First-principles data

AgAuCuSn (P3m1) | PET-OMAD-S (machine-learned potential) | lowest optical phonon at the zone centre (negative if imaginary) 96.33 cm⁻¹
Nb$_3$Si (Pm$\bar{3}$m) | SevenNet-l3i5 (machine-learned potential) | volume 17.0 Å³/atom [lab value: volume 18.79 Å³/atom (diffraction)]
In$_4$Ga$_2$P$_3$Sb$_3$ (P3m1) | PET-MAD-S 1.6 (machine-learned potential) | bulk modulus 52 GPa
ZrPt$_3$Si$_3$Ge (Pm) | PBEsol | formation energy -0.61 eV/atom
ScY (R$\bar{3}$m) | PBEsol | density of states within about 0.2 eV of the Fermi level 1.582 states/eV per atom | mean Fermi velocity 2.768 10⁵ m/s
TiTaNbN$_3$ (C2/m) | PBEsol | density of states within about 0.4 eV of the Fermi level 0.427 states/eV per atom | energy relative to the Imm2 order 1.288 meV/atom
CdAl (R$\bar{3}$m) | LDA | volume 18.6 Å³/atom
chalcopyrite MgSiP$_2$ (I$\bar{4}$2d), (001) plane strained biaxially by -1.5% | mBJ | electron effective mass 0.39 m_e
Sr$_2$CuCoO$_6$ (P4/mmm) | PBE | magnetic moment 0.31 μB/atom
Cd$_4$SSe$_3$ (Cm) | PBEsol | lattice constant a 15.74 Å | lattice constant b 4.264 Å | lattice constant c 7.380 Å | density 5.453 g/cm³ | mean distance to the nearest neighbour 2.584 Å | β of the conventional cell 117.9 °
Zr4InAlC2 (P-6m2) | SevenNet-0 (machine-learned potential) | elastic constant C44 44.48 GPa
Cd$_2$ZnSe$_3$ (P3m1) | PET-OMAD-S (machine-learned potential) | bulk modulus 54 GPa
NaBiGe$_2$P$_4$ (I$\bar{4}$) | PET-OMat-S (machine-learned potential) | lowest optical phonon at the zone centre (negative if imaginary) 74.60 cm⁻¹
rhombohedral potassium lutetium tetrafluoride (KLuF₄) (R-3m) | PBEsol | lowest optical phonon at the zone centre (negative if imaginary) 83.73 cm⁻¹ | mean electronic relative permittivity 2.221 | long-wavelength refractive index (mean over directions) 1.490 | birefringence (extraordinary less ordinary index) 0.003
HfZrTi2Se8 (C222) | r2SCAN | lattice constant a 7.372 Å | lattice constant b 11.02 Å | lattice constant c 7.374 Å | density 5.528 g/cm³ | mean distance to the nearest neighbour 2.570 Å | shortest distance from Ti to its first shell of neighbours 2.528 Å
InGaSb$_2$ (P3m1) | revTPSS | formation energy -0.03 eV/atom
fluorite-type CoSi$_2$ | LDA | lowest optical phonon at the zone centre (negative if imaginary) 346.2 cm⁻¹
LuCuH$_2$F$_2$ (R3m) | PBE+D3(BJ) | computed smallest direct gap 1.869 eV
Ni2GeO4 (Fd-3m), no spin | PBEsol | computed band gap 0.00 eV
PtSn2 (P-3m1) | r2SCAN+rVV10 | volume 22.9 Å³/atom [lab value: PtSn2 (Fm-3m): volume 22.25 Å³/atom (diffraction)]
AsSbSeTe2, sheet | r2SCAN (remark: doubtful: it includes the strain energy of another functional's geometry) | formation energy -0.08 eV/atom
MoSSe (P$\bar{6}$m2) | PET-OMat-S+D3(BJ) (machine-learned potential) | volume 18.6 Å³/atom
2H-CuInO2 (P63/mmc), +1.6% biaxial strain in the (11-20) plane | PBEsol | energy relative to the unstrained cell 5.613 meV/atom | mean in-plane stress, positive in tension 4.180 GPa
In$_6$Se$_5$S, nanosheet, uniaxial ε = -2% along the shortest lattice translation | r2SCAN+D3(BJ) | electron affinity 4.16 eV
NaCoO$_2$ (P$\bar{3}$m1) | MACE-MPA-0+D3(BJ) (machine-learned potential) | energy relative to the R-3m structure 27.37 meV/atom
K4CuCrS4 (I222), +2% biaxial strain in the (001) plane | PW91 | magnetic moment 0.30 μB/atom
cubic double perovskite Cs$_2$AgInBr$_6$ | PBEsol | density 4.943 g/cm³ | mean distance to the nearest neighbour 2.935 Å | lattice constant a 10.92 Å | mean distance from the Br site to its 2 nearest neighbours 2.729 Å [lab value: a = 11 Å (cubic double perovskite, powder, XRD)]
HfZr$_3$O$_8$ (C222), (100) plane strained biaxially by +1.5% | LDA | static dielectric constant 14.0
Na$_4$RuIrO$_6$ (C2) | PBE | largest spin moment on one atom 1.201 μB
HgZnS2 (P3m1) | PBEsol | hole mass (harmonic mean over directions) 0.171 m_e | shear modulus (Hill average) 22.24 GPa | Young's modulus (Hill average) 60.02 GPa | elastic constant C11 91.00 GPa | elastic constant C12 51.01 GPa
Ga$_2$Al$_2$Sb$_3$As (R3m), (11$\bar{2}$0) plane strained biaxially by -0.5% | CHGNet 0.3.0 (machine-learned potential) | volume 27.8 Å³/atom
VZrCN (R3m) | SevenNet-0 (machine-learned potential) | bulk modulus 239 GPa